Simulation summary

intermetallic Fe$_{5}$Pd$_{4}$Pt [P4/mmm] by PET-OMat-S (machine-learned potential) (remark: without LO-TO splitting) → top zone-centre optical mode 243 cm⁻¹
HfZn2Ge [P4/mmm] by PET-OMat-S (machine-learned potential) (remark: without LO-TO splitting) → top zone-centre optical mode 200 cm⁻¹
lanthanum cadmium titanium oxide (La$_{2}$CdTiO$_{6}$) [Fm$\bar{3}$m] by PBEsol (remark: without LO-TO splitting) → top zone-centre optical mode 829 cm⁻¹
cadmium zinc sulfide (CdZnS$_{2}$) [P$\bar{4}$m2], (001) in-plane biaxial strain of -1.5% by PBE (remark: without LO-TO splitting) → top zone-centre optical mode 298 cm⁻¹
MgCuO2 [P3m1] by SevenNet-0 (machine-learned potential) (remark: without LO-TO splitting) → top zone-centre optical mode 513 cm⁻¹
PtCo$_{3}$SiGe$_{3}$ [Pm] by SevenNet-l3i5 (machine-learned potential) (remark: without LO-TO splitting) → top zone-centre optical mode 326 cm⁻¹
intermetallic LiAg$_{3}$ [Pm$\bar{3}$m] by PET-MAD-S 1.6 (machine-learned potential) (remark: without LO-TO splitting) → top zone-centre optical mode 301 cm⁻¹
InGa$_{5}$P$_{5}$As [P3m1], -1% [0001] uniaxial strain by PBE (remark: without LO-TO splitting) → top zone-centre optical mode 373 cm⁻¹
tungsten molybdenum nitride (WMoN$_{2}$) [Pmc2$_{1}$] by SevenNet-l3i5 (machine-learned potential) (remark: without LO-TO splitting) → top zone-centre optical mode 545 cm⁻¹
lithium calcium phosphide (LiCaP) [P$\bar{6}$2m] by PET-OMAD-S+D3(BJ) (machine-learned potential) (remark: without LO-TO splitting) → top zone-centre optical mode 426 cm⁻¹
tungsten tin telluride (WSnTe$_{4}$) [P$\bar{6}$m2] by LDA (remark: without LO-TO splitting) → top zone-centre optical mode 232 cm⁻¹
intermetallic CuMg [Pm$\bar{3}$m] by PET-OMat-S (machine-learned potential) (remark: without LO-TO splitting) → top zone-centre optical mode 235 cm⁻¹
wurtzite MgO, [11$\bar{2}$0]–[1$\bar{1}$00] shear strain: +3% by PBEsol (remark: without LO-TO splitting) → top zone-centre optical mode 530 cm⁻¹; vs experiment: unstrained MgO (rocksalt, Fm-3m): highest zone-centre phonon 401 cm⁻¹ (powder, IR absorption)
MoSeTe [R3m] by SevenNet-0+D3(BJ) (machine-learned potential) (remark: without LO-TO splitting) → top zone-centre optical mode 284 cm⁻¹
InSbSe$_{2}$Te [R3m] by PBE+D3(BJ) (remark: without LO-TO splitting) → top zone-centre optical mode 189 cm⁻¹
ScInAl2N4 [I-4], -3% biaxial strain in the (001) plane by PBEsol (remark: without LO-TO splitting) → top zone-centre optical mode 700 cm⁻¹
intermetallic Fe$_{4}$PtNi$_{3}$ [C2/m] by EAM (force field) (remark: without LO-TO splitting) → top zone-centre optical mode 291 cm⁻¹
diamond cubic Sn, (001) in-plane biaxial strain of +1.5% by r2SCAN (remark: without LO-TO splitting) → top zone-centre optical mode 185 cm⁻¹; vs experiment: Sn (diamond cubic (alpha-Sn), Fd-3m): highest zone-centre phonon 198 cm⁻¹ (film, 300 K, Raman spectroscopy)
LiOH [R3m], -4.5% [0001] uniaxial strain by r2SCAN (remark: without LO-TO splitting) → top zone-centre optical mode 3728 cm⁻¹; vs experiment: unstrained LiOH (P4/nmm): highest zone-centre phonon 3678 cm⁻¹ (powder, infrared absorption)
WMoSe$_{2}$Te$_{2}$ [P3m1], -1.6% [1$\bar{1}$00] uniaxial strain by MACE-MPA-0+D3(BJ) (machine-learned potential) (remark: without LO-TO splitting) → top zone-centre optical mode 311 cm⁻¹
Ni$_{2}$PAs [P$\bar{6}$m2], (0001) in-plane biaxial strain of +1% by PBEsol (remark: without LO-TO splitting) → top zone-centre optical mode 321 cm⁻¹
In2GaNAs2 [P3m1] by PBEsol (remark: without LO-TO splitting) → top zone-centre optical mode 551 cm⁻¹
vanadium cobalt germanide (VCo$_{2}$Ge) [Fm$\bar{3}$m] by PBE (remark: without LO-TO splitting) → top zone-centre optical mode 233 cm⁻¹
HfNiGe$_{2}$Si$_{2}$ [F222] by SevenNet-0 (machine-learned potential) (remark: without LO-TO splitting) → top zone-centre optical mode 236 cm⁻¹
yttrium scandium nitride (YSc$_{2}$N$_{3}$) [P2$_{1}$/m] by PBEsol (remark: without LO-TO splitting) → top zone-centre optical mode 621 cm⁻¹
zinc gold gallium oxide (ZnAuGaO$_{4}$) [R3m] by MACE-MPA-0 (machine-learned potential) (remark: without LO-TO splitting) → top zone-centre optical mode 487 cm⁻¹
Li$_{4}$Ti$_{2}$PbSiO$_{10}$ [P$\bar{4}$m2] by SevenNet-l3i5 (machine-learned potential) (remark: without LO-TO splitting) → top zone-centre optical mode 855 cm⁻¹
SnSi$_{5}$C$_{6}$ [R3] by GFN1-xTB (tight binding) (remark: without LO-TO splitting) → top zone-centre optical mode 785 cm⁻¹
bromargyrite (AgBr), (111) in-plane biaxial strain of -0.5% by PW91 (remark: without LO-TO splitting) → top zone-centre optical mode 74 cm⁻¹; vs experiment: unstrained AgBr (Fm-3m): highest zone-centre phonon 79 cm⁻¹ (290 K, far-infrared reflection)
gallium antimonide (GaSb) [P4/mmm] by PBEsol (remark: without LO-TO splitting) → top zone-centre optical mode 104 cm⁻¹; vs experiment: GaSb (F-43m): highest zone-centre phonon 226 cm⁻¹ (by Raman scattering, on a bulk sample)
wurtzite ZnS [P63mc] by PBEsol (remark: without LO-TO splitting) → top zone-centre optical mode 337 cm⁻¹; vs experiment: ZnS (F-43m): highest zone-centre phonon 277 cm⁻¹ (Raman scattering at room temperature)
intermetallic Li$_{3}$Bi [P6$_{3}$/mmc] by PBEsol+D3(BJ) (remark: without LO-TO splitting) → top zone-centre optical mode 443 cm⁻¹